Calculated properties

In the lab, PtCo (P4/mmm) shows an ordered moment of 1.7 μB (for Co, on a powder). We ran DFT-PBE on L10 PtCo (P4/mmm, tetragonal) (magnetic moments reversed on every other (110) plane) and found that its density of states within about 0.4 eV of the Fermi energy is 2.058 states/eV per atom, its largest local spin magnetic moment μ_spin is 1.424 μB, its directionally averaged bare plasma frequency is 5.276 eV, its unscreened plasma energy in the basal plane is 5.313 eV, its Drude plasma frequency for light polarized along c is 5.201 eV and its ⟨ρλ⟩ (orientational average) is 5.130 10⁻¹⁶ Ω m².
We ran PET-OMat-S (machine-learned potential) on the Ni-Cu-Ag compound Ni2Cu3Ag3 (P-6m2, hexagonal) and found that its lowest ω_opt(Γ) (< 0 if imaginary) is -54.32 1/cm.
When a sheet of GaSe (+3% uniaxial strain in its plane, at right angles to a shortest lattice vector) is calculated with DFT-PBE (remark: without LO-TO splitting), the highest phonon wavenumber at q = 0 (without LO–TO splitting) is 289 1/cm.
When ordered Ta0.2Nb0.8P (R-3m, rhombohedral) is calculated with PET-OMat-S (machine-learned potential), the formation enthalpy is -0.56 eV per atom.